Relaxed structures from a DFT study of K on In's site in InN (P63mc)

They can include metastable forms and reference structures, such as a clean host or a free molecule. Learned potentials proposed many of the starting structures, and made any amorphous part.

A periodic cell (In35KN36, charge +2, net moment 2 μB), relaxed in DD-RSH-CAM:
72
Lattice="10.6423 0 0 5.3212 9.2165 0 0 0 11.4437" pbc="T T T"
In 3.472 2.052 0.043
In 5.321 5.032 0.021
In 10.648 8.208 0.02
In 6.793 2.187 0.123
In 14.246 7.919 0.099
In 7.07 8.04 0.091
K 10.142 2.326 0.474
N 8.884 5.146 2.13
N 12.444 5.152 2.134
N 7.135 2.038 2.197
N 3.549 2.053 2.196
N 5.345 5.097 2.174
N 7.09 8.218 2.205
N 10.655 8.205 2.169
N 14.222 8.214 2.196
In 5.313 1.01 2.886
In 3.543 4.12 2.867
In 7.141 4.131 2.883
In 5.342 7.137 2.891
In 8.892 7.177 2.87
In 12.411 7.173 2.868
In 1.81 1.024 2.982
N 10.63 2.092 2.973
In 10.671 4.238 2.957
In 8.832 0.979 3.064
N 5.335 1.029 5.024
N 3.564 4.133 5.023
N 7.119 4.126 5.032
N 5.342 7.148 5.028
N 8.894 7.193 5.015
N 12.421 7.193 5.013
N 10.663 4.287 5.085
N 1.862 1.005 5.18
N 8.81 0.995 5.248
In 10.669 2.164 5.383
In 3.616 2.104 5.697
In 7.032 2.106 5.715
In 5.338 5.115 5.733
In 7.117 8.146 5.695
In 14.202 8.11 5.712
In 10.659 8.204 5.726
In 8.868 5.175 5.759
In 12.458 5.172 5.759
N 10.65 2.208 7.629
N 3.579 2.081 7.888
N 7.072 2.071 7.914
N 5.332 5.094 7.9
N 8.835 5.178 7.903
N 12.466 5.173 7.903
N 7.077 8.184 7.871
N 10.653 8.213 7.896
N 14.225 8.167 7.888
In 1.73 1.082 8.043
In 8.928 1.068 7.968
In 10.65 4.175 8.53
In 5.315 1.027 8.578
In 3.544 4.112 8.594
In 7.116 4.111 8.581
In 5.338 7.127 8.568
In 8.867 7.215 8.57
In 12.428 7.204 8.585
N 0.555 0.484 10.166
N 10.049 0.529 10.203
N 10.637 4.37 10.618
N 8.847 7.286 10.736
N 5.261 1.034 10.756
N 3.529 4.064 10.766
N 7.152 4.076 10.762
N 5.355 7.021 10.764
N 12.443 7.254 10.752
In 12.386 5.14 11.405
In 8.906 5.225 11.398

A periodic cell (In35KN36, charge +4), relaxed in DD-RSH-CAM with forces of up to 0.52 eV/Å left:
72
Lattice="10.6423 0 0 5.3212 9.2165 0 0 0 11.4437" pbc="T T T"
In 5.317 5.035 0.011
In 8.831 5.208 0.015
In 10.639 8.212 0.034
In 3.806 2.182 0.128
In 6.944 2.183 0.123
In 7.036 7.945 0.102
In 14.248 7.979 0.108
K 11.098 2.527 0.439
N 12.391 5.126 2.129
N 3.501 2.02 2.188
N 7.104 2.029 2.198
N 5.299 5.074 2.159
N 8.844 5.138 2.154
N 7.06 8.2 2.196
N 10.63 8.191 2.168
N 14.195 8.197 2.199
In 5.31 0.984 2.901
N 10.641 2.093 2.907
In 3.501 4.112 2.886
In 7.094 4.116 2.893
In 5.305 7.118 2.897
In 8.868 7.178 2.877
In 12.389 7.171 2.878
In 1.788 0.972 3.041
In 8.848 0.997 2.984
In 10.611 4.232 3.002
N 5.314 1.022 5.029
N 3.536 4.109 5.026
N 7.087 4.112 5.032
N 5.315 7.13 5.027
N 8.871 7.187 5.014
N 12.402 7.187 5.015
N 10.636 4.258 5.13
N 1.835 0.986 5.223
N 8.795 0.99 5.18
In 10.629 2.133 5.386
In 3.605 2.088 5.715
In 7.034 2.084 5.701
In 5.31 5.1 5.731
In 8.823 5.174 5.741
In 12.447 5.174 5.742
In 7.088 8.108 5.705
In 14.184 8.127 5.692
In 10.635 8.193 5.72
N 10.626 2.166 7.655
N 3.553 2.055 7.919
N 7.064 2.063 7.903
N 5.307 5.078 7.899
N 8.818 5.174 7.896
N 12.445 5.174 7.9
N 7.058 8.158 7.888
N 10.63 8.204 7.892
N 14.211 8.168 7.878
In 1.711 1.043 7.997
In 8.901 1.052 8.023
In 10.631 4.16 8.371
In 5.316 1.016 8.553
In 3.52 4.097 8.559
In 7.098 4.101 8.555
In 5.308 7.113 8.55
In 8.856 7.207 8.57
In 12.414 7.216 8.552
N 0.485 0.542 10.296
N 9.973 0.581 10.328
N 10.653 4.553 10.54
N 5.362 1.032 10.745
N 3.483 4.068 10.749
N 7.144 4.078 10.739
N 5.315 7.012 10.743
N 8.847 7.26 10.748
N 12.444 7.306 10.728
In 12.477 5.287 11.435

A periodic cell (In35KN36, charge -1, net moment 1 μB), relaxed in DD-RSH-CAM:
72
Lattice="10.6423 0 0 5.3212 9.2165 0 0 0 11.4437" pbc="T T T"
K 10.497 1.968 0.041
In 7.022 2.089 0.013
In 14.189 8.106 0.012
N 10.653 8.195 2.144
N 3.562 2.052 2.151
N 7.106 2.052 2.167
N 5.335 5.125 2.152
N 8.881 5.127 2.16
N 12.431 5.125 2.152
N 7.109 8.195 2.16
N 14.202 8.195 2.167
N 10.641 2.045 2.637
In 5.319 1.02 2.841
In 3.557 4.097 2.835
In 7.113 4.11 2.844
In 5.345 7.173 2.845
In 8.879 7.171 2.842
In 12.415 7.163 2.84
In 1.8 1.021 2.886
In 8.854 1.012 2.929
In 10.656 4.117 2.886
N 5.33 1.022 5.004
N 3.572 4.108 5.006
N 7.107 4.111 5.008
N 5.342 7.168 5.009
N 8.889 7.178 5.008
N 12.422 7.174 5.003
N 1.837 1.006 5.064
N 8.836 1.003 5.105
N 10.66 4.156 5.064
In 10.67 2.062 5.585
In 3.575 2.063 5.717
In 7.075 2.07 5.7
In 5.338 5.128 5.714
In 8.878 5.14 5.717
In 12.444 5.134 5.716
In 7.118 8.189 5.718
In 10.656 8.198 5.714
In 14.199 8.161 5.7
N 10.649 2.05 7.825
N 3.573 2.067 7.866
N 7.068 2.065 7.856
N 5.333 5.123 7.883
N 8.855 5.129 7.865
N 12.449 5.127 7.865
N 7.1 8.172 7.867
N 10.65 8.192 7.884
N 14.194 8.155 7.856
In 8.866 1.019 8.398
In 10.651 4.106 8.549
In 1.788 1.023 8.55
In 5.317 1.026 8.582
In 3.558 4.099 8.578
In 7.107 4.099 8.571
In 5.333 7.172 8.57
In 8.87 7.165 8.586
In 12.419 7.157 8.583
N 8.515 0.818 10.553
N 1.975 0.921 10.634
N 10.654 4.33 10.631
N 5.331 1.025 10.743
N 3.575 4.109 10.747
N 7.114 4.106 10.746
N 5.341 7.178 10.745
N 8.877 7.173 10.741
N 12.425 7.171 10.744
In 3.534 2.043 11.413
In 5.341 5.131 11.428
In 8.908 5.144 11.422
In 12.407 5.106 11.413
In 7.135 8.215 11.422
In 10.645 8.191 11.412
